Crystal  Space group  System  Functional  Remark  Result  experiment
Sr4RhMnO8  P4/mmm  -  PBE+U  -  energy of formation -2.54 eV/atom  -
FeRuCo3Ni3  P-4m2  +2% uniaxial strain along [100]  MACE-MPA-0 (machine-learned potential)  -  volume 11.6 Å³/atom  -
monoclinic lithium vanadium disulfide  #12  -  PBEsol  -  energy of formation -1.17 eV/atom  -
K5Cl3Br2  R-3m  +3.6% shear strain between [0001] and [11-20]  PET-OMAD-S (machine-learned potential)  -  energy relative to the unstrained cell 1.676 meV/atom; shear stress 0.466 GPa  -
delta′-dititanium nitride  #141  (001) in-plane biaxial strain of -1.6%  PET-MAD-S 1.6 (machine-learned potential)  -  energy relative to the unstrained cell 8.483 meV/atom; mean in-plane stress, positive in tension -6.983 GPa  -
Bi$_{3}$Se$_{4}$  -  atomically thin sheet  WC  -  work function 4.63 eV  -
hexagonal NdFeCuSi$_{3}$  #187  keeping the NdFeAuSi$_{3}$ lattice  PBE  -  calculated band gap 0.00 eV  -
monoclinic tungsten(IV) sulfide  #14  -1% strain applied along the [001] axis  PW91  -  calculated band gap 0.00 eV  WS2 (phase not stated): band gap 1.4 eV (n-type, approximate value)
monoclinic Ga$_{3}$P$_{2}$As  #8  Cm ordering  PBE  -  volume 22.2 Å³/atom  -
Al2O3  Pna21  -2% biaxial strain in the (001) plane  PBEsol  -  volume 8.8 Å³/atom  unstrained Al2O3 (Pna21): volume 8.97 Å³/atom (diffraction)
wurtzite InN  P63mc  -  PET-OMat-S+D3(BJ) (machine-learned potential)  without LO-TO splitting  top optical phonon 555 cm-1  InN (F-43m): highest zone-centre phonon 457 cm⁻¹ (film, Raman scattering)
rhombohedral RuCo$_{2}$NiSi$_{8}$  #160  (10$\bar{1}$0) in-plane biaxial strain of +2%  PBE  -  density of states within about 0.4 eV of the Fermi level 0.335 states/eV per atom; energy relative to the unstrained cell 7.523 meV/atom; mean in-plane stress, positive in tension 4.461 GPa  -
orthorhombic ordered Mg$_{0.5}$Zn$_{0.5}$O  #26  [100] axis strained by +3%, remaining dimensions unchanged  r2SCAN+D3(BJ)-ATM  -  mean electronic relative permittivity 3.424; long-wavelength refractive index (mean over directions) 1.850  -
monoclinic Na$_{3}$In$_{2}$Cl$_{5}$  #12  keeping the Na$_{3}$Ag$_{2}$Cl$_{5}$ lattice  PBE0@PBE  -  calculated band gap 3.68 eV  -
tetragonal RbCuTiN$_{2}$  #115  (110) in-plane biaxial strain of +0.8%  PBEsol  -  strain normal to the (110) plane -0.222 %  -
simple cubic germanium  #221  -  PBEsol  -  density 6.339 g/cm³; mean distance to the nearest neighbour 2.670 Å; lattice constant a 2.670 Å; mean distance from the Ge site to its 6 nearest neighbours 2.670 Å  Ge (diamond, Fd-3m): density 5.36 g/cm³ (293 K)
rhombohedral Fe$_{2}$CoPd  #160  -  PET-OMat-S (machine-learned potential)  -  volume 12.7 Å³/atom  -
cubic copper monoxide  #216  -  r2SCAN  -  volume 11.1 Å³/atom  CuO (C2/c): volume 10.13 Å³/atom (diffraction)
tetragonal RuNiCuAl  #99  -  r2SCAN  -  density of states within about 0.2 eV of the Fermi level 0.936 states/eV per atom; mean Fermi velocity 2.723 10⁵ m/s  -
LiPbLaHf3O9  P3m1  -  PBE  -  volume 14.2 Å³/atom  -
tetragonal ordered Ba$_{0.5}$Sr$_{0.5}$RuO$_{3}$  #123  -  LAK  -  net moment 0.42 μB/atom  -
monoclinic ZnSnSi$_{2}$O$_{7}$  #5  -  PBE  -  hole mass (harmonic mean over directions) 1.994 m_e  -
orthorhombic ordered InTe$_{0.5}$S$_{0.5}$  #46  -  MACE-MPA-0 (machine-learned potential)  doubtful: it relaxed to a cell whose proportions differ from the given one's by over 8%; without LO-TO splitting  top optical phonon 283 cm-1  -
cubic MnPtNi$_{6}$  #225  +2.25% strain applied along the [001] axis  WC  -  net moment 0.91 μB/atom  -